DFT results

With PET-OMAD-S (machine-learned potential), we obtain for K₂CaPbBr₆ (space group #146) a volume of 35.6 Å³/atom. With DFT-r2SCAN, we obtain for ordered Sn₀.₁₂₅Si₀.₈₇₅ (space group #156) (-2.4% uniaxial strain along [1-100]) a volume of 21.4 Å³/atom. Calculations on WSSe (space group #160) (+1% biaxial strain in the (0001) plane) with SevenNet-0+D3(BJ) (machine-learned potential) yield a lowest optical phonon at the zone centre (negative if imaginary) of 136.8 cm⁻¹. Calculations on RbCO₃ (space group #167) (-3.6% biaxial strain in the (11-20) plane) with DFT-r2SCAN yield an energy relative to the unstrained cell of 3.447 meV/atom and a mean in-plane stress, positive in tension of -0.781 GPa. With DFT-PBEsol, we obtain for GaBAsSb (space group #25) (at 1.5 GPa) a density of states within about 0.2 eV of the Fermi level of 0.063 states/eV per atom. Calculations on Cd3Zn3Te5Se (space group Cm) with SCAN (remark: doubtful: it includes the strain energy of another functional's geometry) yield an energy of formation of -0.38 eV/atom. With DFT-HSE06, we obtain for Zr₂NiSi₂ (space group #127) a density of states within about 0.2 eV of the Fermi level of 0.331 states/eV per atom. Calculations on Nb₄NiRu (space group #10) with DFT-PBEsol (remark: doubtful: it relaxed to a cell whose proportions differ from the given one's by over 8%) yield a density of states within about 0.4 eV of the Fermi level of 1.084 states/eV per atom, a highest zone-centre vibration of the computed cell of 237.1 cm⁻¹ and an energy of mixing from Nb2Ru and Nb2Ni in the I4/mmm structure of 109.0 meV/atom. With MACE-MPA-0 (machine-learned potential), we obtain for KSnP (space group R3m) (remark: without LO-TO splitting) a top optical phonon of 274 cm-1. With DFT-r2SCAN, we obtain for La4N2S2Se (space group C2/m) a mean electron mass of 1.01 m_e. Calculations on Cu3Au-type HfPt₃ with PET-OMAD-S (machine-learned potential) yield a volume of 15.8 Å³/atom. Experimentally, HfPt3 (P63/mmc) has a volume of 15.83 Å³/atom (diffraction). With SCAN, we obtain for KLi₄CuO₂Se (space group #123) (remark: doubtful: it includes the strain energy of another functional's geometry) an energy of formation of -1.37 eV/atom. With DFT-PBEsol, we obtain for Y2RuSi (space group Amm2) a density of states within about 0.2 eV of the Fermi level of 0.622 states/eV per atom, a mean Fermi velocity of 3.009 10⁵ m/s, a shear modulus (Hill average) of 33.05 GPa, a Young's modulus (Hill average) of 88.48 GPa, a Poisson's ratio (Hill average) of 0.339 and a longitudinal speed of sound in a polycrystal of 4.745 km/s. With DFT-HSE06, we obtain for BaReN₃ (space group #63) (on the lattice of BaMnN3) a calculated band gap of 0.00 eV. With DFT-PBEsol, we obtain for HfAgZn (space group #187) a density of states within about 0.2 eV of the Fermi level of 0.528 states/eV per atom and a mean Fermi velocity of 4.982 10⁵ m/s. With DFT-PBEsol, we obtain for Ba₂NiHg (space group #160) an energy of formation of -0.20 eV/atom.